Simulation summary

Compound, Symmetry, Theory, Remark, Result, measured
pyrite-type OsS2, Pa-3, OFR2, -, formation energy -0.46 eV/atom, formation enthalpy -35 kcal/mol (298 K)
Ni2Si, Pnma, rev-vdW-DF2, -, elastic constant C33 332 GPa; elastic constant C44 51.3 GPa; elastic constant C66 64.9 GPa, -
dimorphite (As4S3), -, r2SCAN+D4, -, lattice constant a 9.191 Å; lattice constant b 7.998 Å; lattice constant c 10.249 Å, "a = 11.21, b = 9.9, c = 6.58 Å (diffraction, on the paper's own axes)"
hexagonal close-packed Lu, -, PBE+D3, -, bulk modulus 50 GPa, "bulk modulus 47.6 GPa (hcp, 300 K)"
rutile FeF2, P42/mnm, rev-vdW-DF2, -, volume 12.2 Å³/atom, volume 12.17 Å³/atom (diffraction)
AuBe5-type ZrNi5, F-43m, PBE0, -, volume 12.4 Å³/atom, -
zircon-type GdO4V, -, r2SCAN+D4, -, volume 13.7 Å³/atom, "volume 13.86 Å³/atom (293 K, diffraction)"
orthorhombic BaF4Mg, Cmc2_1, r2SCAN+D3, -, formation energy -4.05 eV/atom, -
chalcopyrite CuGaS2, -, optB88-vdW, -, lattice constant a 5.373 Å; lattice constant c 10.626 Å, a = 5.36 Å (298 K)
L21 Co2MnSi, -, BLYP, -, lattice constant a 5.707 Å, "a = 5.66 Å (polycrystal, 295 K, X-ray diffraction)"
LiCa3OsO6, R-3c, PBE0, -, Debye temperature 495 K, -
CsCl-type BrCs, Pm-3m, r2SCAN-L, without LO-TO splitting, highest zone-center phonon frequency 70 cm-1, highest zone-centre phonon 76.39 cm⁻¹ (measured phonon dispersion)